Simulation summary

Formula; Symmetry; Case; Theory; Result; measured
Nb3MoSe8; R3m; -; r2SCAN+rVV10; "site magnetic moment (max.) 0.59 Bohr magnetons; saturation magnetisation μ_0M_s 0.00 T; energy change from FM to the most stable non-FM ordering -16 meV per magnetic atom"; -
Hf2CuAs; P2_1/m, monoclinic; (111) face; RPBE; ΔE_H (RPBE) -0.81 eV; -
gamma-tellurium dioxide; P2_12_12_1, orthorhombic; -; DFT-r2SCAN; K0 28 GPa; TeO2 (P43212): bulk modulus = 45.3 GPa (single crystal, 303 K, resonant ultrasound spectroscopy)
Ta3Se4; P6_3/m, hexagonal; -; DFT-r2SCAN; "mass density 9.38 g/cm³; E_hull (compound itself excluded from the hull) -5 meV/atom; cohesive energy 5.69 eV per atom; D(EF) 0.42 per eV per atom"; -
Sn3Sb4; R-3m, rhombohedral; -; r2SCAN+rVV10; K0 45 GPa; -
ScNiCu; Imma; -; DFT-r2SCAN; volume 14.0 Å³ per atom; -
Ti3Cu3O; Fd-3m; -; DFT-r2SCAN; magnetization M 0.20 Bohr magnetons per atom; -
AgZnGaS3; I-42d, tetragonal; -; r2SCAN+rVV10; "mass density 4.57 g/cm³; E_hull (compound itself excluded from the hull) 17 meV/atom; cohesive energy 3.57 eV per atom"; -